## tausonite (strontium titanium trioxide), on the lattice of CaTiO3
PET-OMat-S (machine-learned potential) results
polycrystalline longitudinal sound velocity: 8.339 km s⁻¹
transverse elastic wave velocity in the polycrystal: 4.805 km s⁻¹
Debye temperature from elastic constants: 698.6 K
expt.: SrTiO3 (perovskite, Pm-3m): transverse speed of sound = 4.77 km/s (isotropic aggregate); unstrained SrTiO3 (perovskite structure, Pm-3m): longitudinal speed of sound = 8.03 km/s (polycrystal); unstrained SrTiO3 (perovskite, Pm-3m): Debye temperature = 689.6 K (298 K, from elastic constants, from room-temperature elastic constants)

## PtAl2 (platinum dialuminide) (Fm-3m), on the lattice of PtIn2
PET-OMat-S (machine-learned potential) results
polycrystalline longitudinal sound velocity: 3.245 km s⁻¹
transverse elastic wave velocity in the polycrystal: 2.142 km s⁻¹
Debye temperature from elastic constants: 247.1 K

## LiPt7 (Fm-3m)
PET-OMAD-S (machine-learned potential) results
polycrystalline longitudinal sound velocity: 4.181 km s⁻¹
transverse elastic wave velocity in the polycrystal: 2.085 km s⁻¹
Debye temperature from elastic constants: 285.3 K

## antifluorite dimagnesium stannide
PBE results
polycrystalline longitudinal sound velocity: 4.634 km s⁻¹
transverse elastic wave velocity in the polycrystal: 2.711 km s⁻¹
Debye temperature from elastic constants: 300.2 K
expt.: Debye temperature = 240 K

## LiPtSi (F-43m)
SevenNet-l3i5 (machine-learned potential) results
polycrystalline longitudinal sound velocity: 3.911 km s⁻¹
transverse elastic wave velocity in the polycrystal: 1.194 km s⁻¹
Debye temperature from elastic constants: 161.8 K

## 2H-gallium monoarsenide
PBEsol results
polycrystalline longitudinal sound velocity: 4.804 km s⁻¹
transverse elastic wave velocity in the polycrystal: 2.787 km s⁻¹
Debye temperature from elastic constants: 322.7 K
expt.: GaAs (F-43m): longitudinal speed of sound = 5.09 km/s (298 K), transverse speed of sound = 3.35 km/s (300 K), Debye temperature = 360 K (300 K)

## R8 germanium
GFN1-xTB (tight binding) results
polycrystalline longitudinal sound velocity: 4.426 km s⁻¹
transverse elastic wave velocity in the polycrystal: 2.520 km s⁻¹
Debye temperature from elastic constants: 295.7 K
expt.: Ge (Fd-3m): longitudinal speed of sound = 5.18 km/s (293 K); Ge (cubic, Fd-3m): transverse speed of sound = 3.207 km/s (0 K); Ge (diamond structure, Fd-3m): Debye temperature = 370 K (approximate value)

## Rh (Fm-3m)
GFN1-xTB (tight binding) results
polycrystalline longitudinal sound velocity: 5.090 km s⁻¹
transverse elastic wave velocity in the polycrystal: 2.703 km s⁻¹
Debye temperature from elastic constants: 371.2 K
expt.: longitudinal speed of sound = 6 km/s, transverse speed of sound = 3470 m/s, Debye temperature = 480 K (0 K)

## Sr2Si (distrontium silicide) (Fm-3m), on the lattice of Ca2Si
PBE results
polycrystalline longitudinal sound velocity: 4.682 km s⁻¹
transverse elastic wave velocity in the polycrystal: 2.201 km s⁻¹
Debye temperature from elastic constants: 235.7 K

## ordered W0.5Mo0.5 (Cmmm)
r2SCAN results
polycrystalline longitudinal sound velocity: 5.765 km s⁻¹
transverse elastic wave velocity in the polycrystal: 3.119 km s⁻¹
Debye temperature from elastic constants: 412.8 K

## B2 AlIr
CHGNet 0.3.0 (machine-learned potential) results
polycrystalline longitudinal sound velocity: 4.773 km s⁻¹
transverse elastic wave velocity in the polycrystal: 2.104 km s⁻¹
Debye temperature from elastic constants: 295.3 K

## PbCo3N (Pm-3m)
PET-OMat-S (machine-learned potential) results
polycrystalline longitudinal sound velocity: 4.629 km s⁻¹
transverse elastic wave velocity in the polycrystal: 2.453 km s⁻¹
Debye temperature from elastic constants: 354.7 K

## antiperovskite TlTi3N
PBE results
polycrystalline longitudinal sound velocity: 5.004 km s⁻¹
transverse elastic wave velocity in the polycrystal: 2.141 km s⁻¹
Debye temperature from elastic constants: 292.4 K

## L12-ordered AuCu3, on the lattice of Co3Au
EAM (force field) results
polycrystalline longitudinal sound velocity: 3.439 km s⁻¹
transverse elastic wave velocity in the polycrystal: 1.631 km s⁻¹
Debye temperature from elastic constants: 234.7 K
expt.: unstrained AuCu3 (Pm-3m): Debye temperature = 285 K (calorimetric, low-temperature limit)

## rock-salt scandium(III) nitride
PBE results
polycrystalline longitudinal sound velocity: 9.773 km s⁻¹
transverse elastic wave velocity in the polycrystal: 6.042 km s⁻¹
Debye temperature from elastic constants: 878.2 K
expt.: Debye temperature = 721 K

## Au (gold) (Fm-3m)
SevenNet-0 (machine-learned potential) results
polycrystalline longitudinal sound velocity: 2.840 km s⁻¹
transverse elastic wave velocity in the polycrystal: 0.665 km s⁻¹
Debye temperature from elastic constants: 86.07 K
expt.: longitudinal speed of sound = 3.24 km/s (polycrystal, 295 K), transverse speed of sound = 1.2 km/s (polycrystal, 295 K), Debye temperature = 164 K (calorimetric, low temperature)

## zinc-blende ZnTe
Stillinger-Weber (force field) results
polycrystalline longitudinal sound velocity: 3.712 km s⁻¹
transverse elastic wave velocity in the polycrystal: 1.882 km s⁻¹
Debye temperature from elastic constants: 205.8 K
expt.: longitudinal speed of sound = 3.8 km/s (298 K), Debye temperature = 220 K (from elastic constants, from measured elastic constants)

## zinc-blende silver monobromide
SevenNet-0 (machine-learned potential) results
polycrystalline longitudinal sound velocity: 2.692 km s⁻¹
transverse elastic wave velocity in the polycrystal: 0.891 km s⁻¹
Debye temperature from elastic constants: 95.58 K
expt.: AgBr (Fm-3m): longitudinal speed of sound = 3.06 km/s (low temperature, LA phonon velocity near zone centre), Debye temperature = 140 K (calorimetric, fit at T near theta/2)

## zinc-blende mercury monoxide
MACE-MPA-0 (machine-learned potential) results
polycrystalline longitudinal sound velocity: 3.037 km s⁻¹
transverse elastic wave velocity in the polycrystal: 0.738 km s⁻¹
Debye temperature from elastic constants: 94.51 K

## SnCs4S4 (P-43m)
PET-OMat-S (machine-learned potential) results
polycrystalline longitudinal sound velocity: 2.142 km s⁻¹
transverse elastic wave velocity in the polycrystal: 1.076 km s⁻¹
Debye temperature from elastic constants: 104.8 K

## Al3Ni (Pm-3m)
SevenNet-0 (machine-learned potential) results
polycrystalline longitudinal sound velocity: 5.667 km s⁻¹
transverse elastic wave velocity in the polycrystal: 2.239 km s⁻¹
Debye temperature from elastic constants: 312.2 K

## cubic barium metatitanate
PET-MAD-S 1.6 (machine-learned potential) results
polycrystalline longitudinal sound velocity: 7.278 km s⁻¹
transverse elastic wave velocity in the polycrystal: 4.339 km s⁻¹
Debye temperature from elastic constants: 612.3 K
expt.: BaTiO3 (P4mm): longitudinal speed of sound = 5.5 km/s (sample density 5.6 g/cm3), transverse speed of sound = 3.16 km/s (ceramic, poled, 90° cut to poling axis)

## Sn2BiKO6 (Fm-3m)
MACE-MPA-0 (machine-learned potential) results
polycrystalline longitudinal sound velocity: 6.169 km s⁻¹
transverse elastic wave velocity in the polycrystal: 3.394 km s⁻¹
Debye temperature from elastic constants: 473.2 K

## NiAg3 (Pm-3m)
SevenNet-0 (machine-learned potential) results
polycrystalline longitudinal sound velocity: 3.504 km s⁻¹
transverse elastic wave velocity in the polycrystal: 1.517 km s⁻¹
Debye temperature from elastic constants: 201.6 K

## W (wolfram) (Im-3m)
SevenNet-l3i5 (machine-learned potential) results
polycrystalline longitudinal sound velocity: 4.847 km s⁻¹
transverse elastic wave velocity in the polycrystal: 2.192 km s⁻¹
Debye temperature from elastic constants: 290.8 K
expt.: longitudinal speed of sound = 5220 m/s, or 5.22 km/s (298 K, annealed), transverse speed of sound = 2887 m/s, or 2.887 km/s (293 K, annealed), Debye temperature = 400 K (compiled low-temperature limit)

## ε-FeSi (P213)
PET-OMAD-S (machine-learned potential) results
polycrystalline longitudinal sound velocity: 7.666 km s⁻¹
transverse elastic wave velocity in the polycrystal: 4.427 km s⁻¹
Debye temperature from elastic constants: 664.8 K
expt.: Debye temperature = 680 K (single crystal, from elastic constants, from measured low-temperature elastic constants)

## ScAlO3 (scandium orthoaluminate) (Pm-3m)
MACE-MPA-0 (machine-learned potential) results
polycrystalline longitudinal sound velocity: 9.598 km s⁻¹
transverse elastic wave velocity in the polycrystal: 5.480 km s⁻¹
Debye temperature from elastic constants: 853.5 K
expt.: ScAlO3 (Pnma): transverse speed of sound = 4.86 km/s (polycrystal, bulk density 4.15 g/cm3); ScAlO3 (perovskite, Pnma): longitudinal speed of sound = 10.08 km/s (isotropic aggregate)

## Sn3Ag (Pm-3m)
PET-MAD-S 1.6 (machine-learned potential) results
polycrystalline longitudinal sound velocity: 2.850 km s⁻¹
transverse elastic wave velocity in the polycrystal: 1.022 km s⁻¹
Debye temperature from elastic constants: 119.1 K

## Ti (Fm-3m)
CHGNet 0.3.0 (machine-learned potential) results
polycrystalline longitudinal sound velocity: 4.481 km s⁻¹
transverse elastic wave velocity in the polycrystal: 1.152 km s⁻¹
Debye temperature from elastic constants: 151.0 K
expt.: Ti (P63/mmc): Debye temperature = 425 K (calorimetric, from low-temperature specific heat, critically selected value); Ti (phase not stated): longitudinal speed of sound = 6070 m/s (polycrystal, 293 K, isotropic, unbounded solid), transverse speed of sound = 3125 m/s (polycrystal, 293 K, isotropic, unbounded solid)

## C15 Pt2Na (Fd-3m)
PET-OMAD-S (machine-learned potential) results
polycrystalline longitudinal sound velocity: 4.247 km s⁻¹
transverse elastic wave velocity in the polycrystal: 2.379 km s⁻¹
Debye temperature from elastic constants: 304.1 K

## B20 cobalt monosilicide (P2_13)
PBEsol results
polycrystalline longitudinal sound velocity: 7.767 km s⁻¹
transverse elastic wave velocity in the polycrystal: 4.328 km s⁻¹
Debye temperature from elastic constants: 654.2 K
expt.: Debye temperature = 510 K (calorimetric)

## B2 ScRh (Pm-3m)
LDA results
polycrystalline longitudinal sound velocity: 5.583 km s⁻¹
transverse elastic wave velocity in the polycrystal: 2.724 km s⁻¹
Debye temperature from elastic constants: 364.1 K
expt.: Debye temperature = 409 K (CsCl type, calorimetric, extrapolated to 0 K)